{"formula": "monoclinic Au₄SbSn₂", "sg": "P2₁/m, monoclinic", "case": "Ga-on-Au substitution (7-fold site), site fraction 1/16", "xc": "r²SCAN", "unit cell dimension a [Å]": 6.475, "unit cell dimension b [Å]": 5.695, "lattice parameter c [Å]": 8.687, "doped-site bond distance d_avg, averaged over the 7 nearest neighbours [Å]": 2.873, "ΔV/V (per-atom volumes) [%]": -0.003}
{"formula": "VRu2Ga", "sg": "Fm-3m", "case": "(110) surface, 4.2 Å film", "xc": "r²SCAN+SOC", "mean density of states in a window of roughly ±0.2 eV centred on E_F [states/eV per atom]": 0.806}
{"formula": "β-W", "case": "substitutional Sc (12-fold site), site fraction 1/32", "xc": "r²SCAN", "substitution energy E_sub [eV]": 1.58}
{"formula": "CdAs2", "sg": "I4122", "measured": "a = 7.954, c = 4.678 Å", "xc": "r²SCAN", "unit cell dimension a [Å]": 8.059, "lattice parameter c [Å]": 4.713}
{"formula": "post-perovskite MgO₃Si", "case": "Ni-on-Si substitution, site fraction 1/6", "xc": "DD-RSH-CAM", "calculated E_gap (HOMO-LUMO) [eV]": 4.830}
{"formula": "tetragonal HfN₂W₃", "sg": "P4mm, tetragonal", "case": "C-on-N substitution (next to 4 Hf and 2 W), site fraction 1/8", "xc": "HSE", "mean density of states in a window of roughly ±0.4 eV centred on E_F [states/eV per atom]": 0.239}
{"formula": "rhombohedral IrV₃Zr₂", "sg": "R3̄m, rhombohedral", "xc": "r²SCAN", "remark": "doubtful: the average over energy may be far from the value at the Fermi level itself, and can even change the other way", "mean density of states in a window of roughly ±0.4 eV centred on E_F [states/eV per atom]": 0.766}
{"formula": "beta-MgMoO₄", "case": "Ta-on-Mg substitution (site 2 of 2), site fraction 1/4", "measured": "undoped MgMoO4 (C2/m): band gap 4.97 eV (single crystal, optical absorption edge)", "xc": "HSE", "calculated maximum bandgap in the neighbourhood of the Fermi energy [eV]": 2.641, "calculated E_gap (HOMO-LUMO) [eV]": 1.547, "total magnetization of the cell [Bohr magnetons]": 3, "largest atomic spin magnetic moment [Bohr magnetons]": 0.471}
{"formula": "rhombohedral CoMo₂V₃", "sg": "R3̄m, rhombohedral", "xc": "PET-OMat-S (machine-learned potential)", "bulk modulus B_0 [GPa]": 205}
{"formula": "rhombohedral AuH₂Li", "sg": "R3̄m, rhombohedral", "xc": "HSE", "unit cell dimension a [Å]": 3.230, "lattice parameter c [Å]": 14.36, "mass per unit volume [g/cc]": 7.905, "mean nearest-neighbour distance [Å]": 1.737, "separation of the closest pair of atoms [Å]": 1.647}
{"formula": "tetragonal Pt₂RuSc₃(110) slab", "sg": "P4/mmm, tetragonal", "case": "film 4.6 angstroms in thickness", "xc": "HSE", "calculated energy gap [eV]": 0.00}
{"formula": "monoclinic B₈Co₄FeV", "sg": "C2/m, monoclinic", "xc": "GGA-PBEsol", "net spin moment [μB per atom]": 0.15}
{"formula": "monoclinic CrMoNa₂O₄", "sg": "P2/m, monoclinic", "case": "Sb-on-Mo substitution, site fraction 1/4", "xc": "GGA-PBEsol", "remark": "doubtful", "largest atomic spin magnetic moment [Bohr magnetons]": 2.550}
{"formula": "rhombohedral BiNaO₆Sc₂", "sg": "R3, rhombohedral", "case": "neutral Bi vacancy, 40-atom simulation cell, with respect to the elemental phases", "xc": "r²SCAN", "defect formation enthalpy ΔH_f [eV]": 9.74}
{"formula": "HfTiInN", "sg": "P-3m1", "xc": "BEEF-vdW", "calculated energy gap [eV]": 0.00}
{"formula": "rhombohedral Ca₈Pd₆Sr", "sg": "R3̄, rhombohedral", "case": "neutral Pd vacancy, 30-atom simulation cell, with respect to the elemental phases", "xc": "PET-OMat-S (machine-learned potential)", "defect formation enthalpy ΔH_f [eV]": 1.55}
{"formula": "tetragonal Cr₂Rh₃Zn(110) slab", "sg": "P4/mmm, tetragonal", "case": "film 4.2 angstroms in thickness", "xc": "r²SCAN", "mean density of states in a window of roughly ±0.2 eV centred on E_F [states/eV per atom]": 1.013, "spin polarisation of the electronic states near the Fermi level [%]": 64.31, "largest atomic spin magnetic moment [Bohr magnetons]": 3.286}
{"formula": "orthorhombic AgNiPt₄Rh₃", "sg": "Fmm2, orthorhombic", "xc": "r²SCAN", "mass per unit volume [g/cc]": 15.84, "mean nearest-neighbour distance [Å]": 2.660, "unit cell dimension a [Å]": 3.871, "unit cell dimension b [Å]": 11.73, "lattice parameter c [Å]": 11.60, "mean separation ⟨d⟩ between platinum and its 12 closest neighbors [Å]": 2.762}
{"formula": "monoclinic Co₆CuIr₂Ru₆", "sg": "Cm, monoclinic", "xc": "GGA-PBEsol", "remark": "not the ground state", "mean density of states in a window of roughly ±0.4 eV centred on E_F [states/eV per atom]": 1.323, "spin polarisation of the electronic states near the Fermi level [%]": -9.02, "largest atomic spin magnetic moment [Bohr magnetons]": 1.258, "mixing energy relative to Ru₂IrCo₂ and Ru₂CuCo₂ in the R3m structure [meV per atom]": 8.756}
{"formula": "rhombohedral GaLaPd₂", "sg": "R3̄m, rhombohedral", "case": "Al-on-Ga substitution, site fraction 1/8", "xc": "GGA-PBEsol", "mean density of states in a window of roughly ±0.4 eV centred on E_F [states/eV per atom]": 0.549}
{"formula": "La2RhPtP2", "sg": "P-6m2", "case": "(11-20) surface, 4.1 Å film", "xc": "HSE", "calculated energy gap [eV]": 0.00}
{"formula": "monoclinic As₄BeCdSn₂", "sg": "C2, monoclinic", "xc": "GGA-PBEsol", "volume per atom [Å^3/atom]": 24.8}
{"formula": "orthorhombic Ag₂HgS₄Si", "sg": "Pmn2₁, orthorhombic", "xc": "HSE", "calculated maximum bandgap in the neighbourhood of the Fermi energy [eV]": 1.693, "calculated E_gap (HOMO-LUMO) [eV]": 1.693}
{"formula": "trigonal ordered NaNbSe₁.₅S₀.₅(112̄0) slab", "sg": "P3m1, trigonal", "case": "film 8.7 angstroms in thickness", "xc": "GGA-PBEsol", "ionization energy [eV]": 4.45}